First-principles data

Formula  Space group  Case  experimental value  Method  Remark  Result
FrRb2Ag3Bi2  R-3m  -  -  r²SCAN  -  enthalpy of formation -0.34 eV per atom
IrV2C  R3m  uniaxial strain ∥ [11-20]: +1%, transverse dimensions constant  -  r²SCAN  -  average nearest-neighbor distance ⟨dNN⟩ 2.162 Å; minimum distance from Ir to its nearest neighbors 2.667 Å; longest Ir bond length in the first coordination shell 2.863 Å
KCsGeCl6  F-43m  -  -  LDA+SOC  -  enthalpy of formation -1.61 eV per atom
AlCuAuHf  F-43m  -  -  HISS  -  density of states within about 0.2 eV of the Fermi energy 0.258 states/eV per atom; mean Fermi speed 8.963 10⁵ m/s; Hill shear modulus 39.93 GPa; polycrystalline Young's modulus (Hill) 110.1 GPa; elastic constant C11 181.3 GPa; elastic constant C12 135.9 GPa
Ba2NaIn  Fm-3m  -  -  PET-OMAD-S (machine-learned potential)  without LO-TO splitting  highest optical phonon frequency at Γ 123 cm-1
Mg2ZnTe3  P-3m1  -  -  AM05  -  calculated energy band gap 0.00 eV
Sc2HfB6  P6/mmm  -  -  HSE  -  calculated energy band gap 0.00 eV
ordered Zr0.5Ti0.5N  P4/mmm  -  -  GGA-PBEsol  -  cell volume per atom 10.7 Å³/atom
GaTi2N  R-3m  -  -  HSE  without LO-TO splitting  highest optical phonon frequency at Γ 616 cm-1
HfFeGa5  P4/mmm  -3.6% uniaxial strain along [100], other dimensions held  -  GGA-PBEsol  -  density of states within about 0.2 eV of the Fermi energy 0.345 states/eV per atom; strain-induced change in total energy 15.45 meV/atom; uniaxial stress (tension positive) -9.115 GPa
boron phosphide  P63/mmc  under an applied pressure of 2 GPa  -  optB88-vdW  -  density of states within about 0.2 eV of the Fermi energy 0.282 states/eV per atom; mean Fermi speed 10.51 10⁵ m/s
Sr2Hf3S8  C2/m  at 4 GPa  -  r²SCAN  -  cell volume per atom 24.0 Å³/atom
ordered TiTa2.5Nb0.5  I4/mmm  -  -  GGA-PBEsol  without LO-TO splitting  highest optical phonon frequency at Γ 222 cm-1
TiZn6O8  Fm-3m  -1.5% uniaxial deformation along [111]  -  HSE  -  calculated Eg^dir 3.326 eV
Ti2NiAg  P4/mmm  -  -  GGA-PBEsol  -  calculated energy band gap 0.00 eV
AlB2-type titanium diboride  P6/mmm  under biaxial strain of -1.2% in the (10-10) plane  unstrained TiB2 (P6/mmm): volume 8.55 Å³/atom (diffraction)  rSCAN  -  cell volume per atom 8.3 Å³/atom